Simulation summary

PtTe [R-3m] / r2SCAN+rVV10 (remark: without LO-TO splitting) / ω_max(Γ) 179 cm⁻¹; vs experiment: PtTe (R-3m): highest zone-centre phonon 185.1 cm⁻¹ (film, Raman)
K4H3F [No. 139] / PET-MAD-S 1.6 (machine-learned potential) (remark: without LO-TO splitting) / ω_max(Γ) 660 cm⁻¹
Ga5N2P3 [Imm2] / DFT-PBEsol (remark: without LO-TO splitting) / ω_max(Γ) 567 cm⁻¹
Mg3Zn2O5 [R-3m] / MACE-MPA-0 (machine-learned potential) (remark: without LO-TO splitting) / ω_max(Γ) 565 cm⁻¹
CdSnSiO5 [C2/c], -2.4% uniaxial strain along [001], other dimensions held / DFT-r2SCAN (remark: without LO-TO splitting) / ω_max(Γ) 970 cm⁻¹
Au2ZnSnS4 [I-42m], on the lattice of Ag2ZnSnS4 / DFT-PBEsol (remark: without LO-TO splitting) / ω_max(Γ) 314 cm⁻¹
B3N2P [No. 44], (100)-plane biaxial strain: -0.5% / DFT-PBEsol (remark: without LO-TO splitting) / ω_max(Γ) 1007 cm⁻¹
φ-AgIn2, (001)-plane biaxial strain: -3% / DFT-r2SCAN (remark: without LO-TO splitting) / ω_max(Γ) 162 cm⁻¹
Sb3Se2 [No. 166], (0001)-plane biaxial strain: -1.2% / DFT-HSE06 (remark: without LO-TO splitting) / ω_max(Γ) 189 cm⁻¹
Ir5Pt3 [No. 123], at 2.5 GPa / DFT-PBEsol (remark: without LO-TO splitting) / ω_max(Γ) 204 cm⁻¹
Pt5In [No. 189] / PET-OMat-S (machine-learned potential) (remark: without LO-TO splitting) / ω_max(Γ) 173 cm⁻¹
Rb2ScGaBr6 [No. 148] / DFT-PBEsol (remark: without LO-TO splitting) / ω_max(Γ) 225 cm⁻¹